DFT results

According to r2SCAN meta-GGA, Ti2CS (P6_3/mmc, No. 194) has a bulk modulus of 189 GPa. In experiments on Ti2CS (P63/mmc), the bulk modulus is 145 GPa (sound velocities).
At the DFT (PBEsol) level, fluorite-type SrCl2 (Fm-3m) shows a bulk modulus of 38 GPa. Experiment gives SrCl2 (Fm-3m) a bulk modulus of 36 GPa (fluorite, 298 K, isothermal, from single-crystal constants, Brillouin scattering elastic constants).
At the revTPSS level, orthorhombic W3Al2O12 shows a bulk modulus of 57 GPa.
At the vdW-DF3-opt2 level, Cr2CdSe4 spinel shows a bulk modulus of 72 GPa. As measured, it has a bulk modulus of 81 GPa (powder, 300 K, synchrotron XRD in helium).
At the PBE+D3 level, Bi4Ge3O12 (I-43d, No. 220) shows a bulk modulus of 56 GPa.
According to r²SCAN+D4, rock-salt MgO has a bulk modulus of 169 GPa. In experiments on it, the bulk modulus is 163 GPa (periclase).
According to r2SCAN meta-GGA, Os (P6_3/mmc, No. 194) has a bulk modulus of 433 GPa. In the lab, Os (P63/mmc) shows a bulk modulus of 418 GPa (hcp).
At the r²SCAN, Reuss's bound at 300 K level, C15 Laves phase V2Ta shows a bulk modulus of 202 GPa. As measured, it has a bulk modulus of 194 GPa (resonant ultrasound spectroscopy).
At the PET-OMat, Reuss's bound at 300 K, on a structure that the potential relaxed and DFT didn't level, LiNaHSiB3O8 (P2_1/c, No. 14) shows a bulk modulus of 51 GPa.
At the DFT (PBEsol) level, FeAl (Pm-3m) shows a bulk modulus of 191 GPa. When FeAl (Pm-3m) is measured, the bulk modulus is 138 GPa (298 K, isothermal).
At the MS2 level, Li2GeO3 (Cmc2_1, No. 36) shows a bulk modulus of 78 GPa.
According to r²SCAN0, YAlO3 (Pnma) has a bulk modulus of 222 GPa. In experiments on it, the bulk modulus is 192 GPa (GdFeO3-type perovskite, isothermal, from high-pressure compression).
At the revPBE+D3 level, orthorhombic Bi2S3 shows a bulk modulus of 48 GPa. Measurements on Bi2S3 (Pnma) find a bulk modulus of 36.6 GPa (pressure-volume equation of state).
According to PET-OMat, Reuss's bound at 300 K, on a structure that the potential relaxed and DFT didn't, rutile CoF2 has a bulk modulus of 91 GPa. Measurements on it find a bulk modulus of 108.7 GPa.
According to HSE06 hybrid DFT, fcc Cu has a bulk modulus of 128 GPa. In experiments on it, the bulk modulus is 138 GPa (fcc).
According to vdW-DF2, cubic Sc2O3 (Ia-3) has a bulk modulus of 160 GPa. Measurements on it find a bulk modulus of 189 GPa (powder, equation of state).
According to revPBE+D3, RTP (RbTiO5P) has a bulk modulus of 81 GPa.
According to r²SCAN+D4, Pb2KCl5 (P2_1/c, No. 14) (remark: it relaxed far from the starting structure) has a bulk modulus of 27 GPa.
At the PET-OMAD, Reuss's bound at 300 K, on a structure that the potential relaxed and DFT didn't level, BaV2O6·H2O (P2_12_12_1, No. 19) shows a bulk modulus of 26 GPa.
According to HSE06+D3, Bi4Si3O12 (I-43d) has a bulk modulus of 73 GPa.
At the vdW-DF3-opt2, Reuss's bound, as under hydrostatic pressure level, CrOCl (Pmmn, No. 59) shows a bulk modulus of 30 GPa. When CrOCl (Pmmn) is measured, the bulk modulus is 29 GPa (orthorhombic FeOCl-type layered ambient phase, single crystal, single-crystal x-ray diffraction in diamond anvil cell).
At the r²SCAN0 level, NaCl-type TbN shows a bulk modulus of 178 GPa. Measurements on it find a bulk modulus of 176 GPa (high-pressure X-ray powder diffraction to 43 GPa).
At the AM05 level, spinel Cr2FeO4 shows a bulk modulus of 190 GPa. Experimentally, it has a bulk modulus of 197 GPa (chromite).
At the PBE0, Reuss's bound, as under hydrostatic pressure level, AlB2-type CrB2 shows a bulk modulus of 236 GPa. When CrB2 (P6/mmm) is measured, the bulk modulus is 228 GPa.
At the vdW-DF-cx level, rock-salt HfC shows a bulk modulus of 253 GPa. Measurements on HfC (Fm-3m) find a bulk modulus of 242 GPa (room-temperature experiment of Brown et al. 1966).
At the DFT (PBEsol) level, NaNO2 (Imm2) shows a bulk modulus of 26 GPa. As measured, NaNO2 (Imm2) has a bulk modulus of 21.9 GPa (single crystal, diamond-anvil single-crystal XRD).
According to HSE06+D3, K2HgC4N4 (Fd-3m, No. 227) has a bulk modulus of 18 GPa.
According to PBE0, Al2ZnO4 spinel (Fd-3m, No. 227) has a bulk modulus of 212 GPa. When it is measured, the bulk modulus is 201.7 GPa.
At the AM05 level, rutile FeF2 shows a bulk modulus of 109 GPa. Experiment gives it a bulk modulus of 100 GPa (rutile, single crystal, 298 K, isothermal, high-pressure X-ray diffraction).
According to PET-MAD, Reuss's bound at 300 K, on a structure that the potential relaxed and DFT didn't, In2HgTe4 (I-42m, No. 121) has a bulk modulus of 25 GPa. As measured, it has a bulk modulus of 29.9 GPa (defect stannite, single crystal, ultrasonic pulse superposition).
At the r2SCAN meta-GGA level, Ca4Al6WO16 (I-43m) shows a bulk modulus of 89 GPa. In the lab, Ca4Al6WO16 (sodalite type) shows a bulk modulus of 59 GPa.
According to rev-vdW-DF2, K2CdC4N4 (Fd-3m, No. 227) has a bulk modulus of 17 GPa.